{"compound": "rhombohedral Cd2STe", "space_group": "R3m", "method": "PBEsol", "bulk modulus B_0 [GPa]": 49}
{"compound": "CuPt-ordered GaInAs2", "system": "+3% isotropic strain within the (0001) plane", "method": "PBE", "elastic strain energy [meV/atom]": 16.32, "average in-plane stress (tensile positive) [GPa]": 3.061}
{"compound": "orthorhombic GaAlCu2O4", "space_group": "Imm2", "system": "(001) biaxial strain, ε_∥ = +1%, ε_⊥ = 0", "method": "r2SCAN+D4", "electron effective mass [m₀]": 0.55}
{"compound": "La2AlInGeSi", "space_group": "Imm2", "system": "+0.75% uniaxial strain along [100]", "method": "PBEsol", "density of states within about 0.2 eV of the Fermi energy [states/eV per atom]": 0.267, "elastic strain energy [meV/atom]": 0.226, "applied uniaxial stress (σ > 0 for tension) [GPa]": 0.565}
{"compound": "antiperovskite Sc3BIn", "space_group": "Pm-3m", "method": "PBE", "remark": "without LO-TO splitting", "highest-frequency Γ mode without LO–TO splitting [cm^-1]": 442}
{"compound": "tetragonal Al2MgS2Se2", "space_group": "I41md", "system": "+2.4% isotropic strain within the (001) plane", "method": "PBEsol", "average volume per atom [Å³ per atom]": 20.6}
{"compound": "tetragonal Ti2TaBa3O9", "space_group": "P4/mmm", "method": "revPBE", "total magnetic moment per atom [μB per atom]": 0.03}
{"compound": "rhombohedral ZnMgO2", "space_group": "R-3m", "system": "+0.75% isotropic strain within the (0001) plane", "method": "PBEsol", "directional harmonic mean hole mass ⟨1/m_h*⟩⁻¹ [m₀]": 1.181}
{"compound": "tetragonal Ni2CoMn2", "space_group": "I4mm", "method": "PBEsol", "remark": "doubtful", "density of states within about 0.2 eV of the Fermi energy [states/eV per atom]": 1.313, "spin polarisation near the Fermi level [%]": -7.69, "largest single-site spin moment (m_max) [μB]": 1.150}
{"compound": "orthorhombic Ti2Hf2CN3", "space_group": "Pmm2", "system": "-1.5% isotropic strain within the (010) plane", "method": "PBE", "lattice parameter a [Å]": 3.088, "unit cell dimension b [Å]": 4.486, "lattice parameter c [Å]": 6.159, "calculated density [g/cc]": 9.862, "mean distance to the closest neighbouring atom [Å]": 2.151, "minimum first-shell distance around C [Å]": 2.152}
{"compound": "ZrTaC2", "space_group": "P4/mmm", "method": "PBE", "density of states within about 0.4 eV of the Fermi energy [states/eV per atom]": 0.274}
{"compound": "hexagonal HfCl3", "space_group": "P63/mcm", "system": "under 1 GPa pressure", "method": "PBE+D3(BJ)", "average volume per atom [Å³ per atom]": 24.1}
{"compound": "rhombohedral SnGeTe2", "space_group": "R3m", "method": "PBE0", "theoretical direct band gap [eV]": 0.982}
{"compound": "tetragonal CrB", "system": "+2.25% shear, axes [110] and [001]", "method": "PBEsol", "density of states within about 0.2 eV of the Fermi energy [states/eV per atom]": 0.530, "elastic strain energy [meV/atom]": 3.114, "shearing stress (τ) [GPa]": 5.450}
{"compound": "rhombohedral Mg2AsBr", "space_group": "R-3m", "system": "(10-10) biaxial strain, ε_∥ = +1%, ε_⊥ = 0", "method": "PBE", "theoretical bandgap [eV]": 0.68}
{"compound": "monoclinic AlGaAg2S4", "space_group": "C2", "method": "HSEsol", "theoretical bandgap [eV]": 2.41}
{"compound": "hexagonal VNb4C2N3", "space_group": "P-6m2", "system": "uniaxial strain ∥ [11-20]: -0.75%", "method": "PET-MAD-S 1.6 (machine-learned potential)", "average volume per atom [Å³ per atom]": 10.7}
{"compound": "hexagonal AlCdZr4C2", "space_group": "P-6m2", "method": "PBE", "E_form [eV per atom]": -0.66}
{"compound": "monoclinic Ta2ZrHfSe8", "space_group": "P2/m", "system": "(001) biaxial strain, ε_∥ = +4.5%, ε_⊥ = 0", "method": "rev-vdW-DF2", "density of states within about 0.4 eV of the Fermi energy [states/eV per atom]": 0.502, "elastic strain energy [meV/atom]": 40.22, "average in-plane stress (tensile positive) [GPa]": 5.630}
{"compound": "monoclinic CuVCl2F", "space_group": "C2/m", "method": "r2SCAN", "remark": "doubtful", "theoretical bandgap [eV]": 1.28}
{"compound": "cubic Li3As", "space_group": "Fm-3m", "method": "PBEsol", "Poisson's ratio (Hill)": 0.176, "polycrystalline longitudinal sound velocity [km s⁻¹]": 5.547, "transverse sound velocity v_t of the polycrystalline aggregate [km s⁻¹]": 3.479, "Debye temperature from elastic wave velocities [K]": 469.9}
{"compound": "rhombohedral TiBaO3", "system": "under 12 GPa pressure", "method": "PBE", "lattice parameter a [Å]": 5.588, "lattice parameter c [Å]": 6.849, "calculated density [g/cc]": 6.273, "mean distance to the closest neighbouring atom [Å]": 2.085, "longest Ba bond length in the first coordination shell [Å]": 2.829, "relative volume change [%]": -8.811, "observed": "TiBaO3 (R3m) at ambient pressure: a = 5.656, c = 6.953 Å (diffraction); TiBaO3 (perovskite, P4mm) at ambient pressure: density 6 g/cm³ (approximate)"}
{"compound": "monoclinic AlGaAg2O4", "space_group": "Pc", "method": "r2SCAN", "electron effective mass [m₀]": 0.32}
{"compound": "cubic SnTlF3", "space_group": "Pm-3m", "system": "under 1.5 GPa pressure", "method": "SevenNet-l3i5 (machine-learned potential)", "average volume per atom [Å³ per atom]": 20.3}
{"compound": "monoclinic InGaO3", "space_group": "C2/m", "method": "PET-OMAD-S (machine-learned potential)", "average volume per atom [Å³ per atom]": 11.6, "observed": "InGaO3 (P63/mmc): volume 11.42 Å³/atom (diffraction)"}
{"compound": "rhombohedral NbTaLiNaO6", "space_group": "R3", "system": "(0001) biaxial strain, ε_∥ = -2.4%, ε_⊥ = 0", "method": "HSE06@PBE", "theoretical bandgap [eV]": 5.24}
{"compound": "monoclinic GeSi2O6", "space_group": "C2", "system": "-2.4% isotropic strain within the (001) plane", "method": "PBEsol", "longest Ge bond length in the first coordination shell [Å]": 1.742, "strain component in the direction normal to (001) [%]": 0.882}
{"compound": "monoclinic CrInBr3", "space_group": "P21/c", "system": "-1% isotropic strain within the (001) plane", "method": "LDA", "largest single-site spin moment (m_max) [μB]": 4.056}
{"compound": "rhombohedral AlAg5Sc2", "space_group": "R-3m", "system": "uniaxial strain ∥ [11-20]: -1%", "method": "MACE-MPA-0 (machine-learned potential)", "elastic strain energy [meV/atom]": 0.140, "applied uniaxial stress (σ > 0 for tension) [GPa]": -0.230}
{"compound": "tetragonal InBa2SbO6", "space_group": "P4/mmm", "method": "PBEsol", "lattice parameter a [Å]": 4.134, "lattice parameter c [Å]": 8.396, "calculated density [g/cc]": 7.026, "mean distance to the closest neighbouring atom [Å]": 2.185, "observed": "InBa2SbO6 (tetragonal): density 7.33 g/cm³"}
{"compound": "trigonal PtS2", "space_group": "P-3m1", "system": "uniaxial strain ∥ [1-100]: -0.8%", "method": "PBE0", "theoretical direct band gap [eV]": 1.992}
{"compound": "monoclinic Ga3InO6", "space_group": "Cm", "system": "-1.6% isotropic strain within the (100) plane", "method": "GFN1-xTB (tight binding)", "elastic strain energy [meV/atom]": 2.573, "average in-plane stress (tensile positive) [GPa]": -2.117}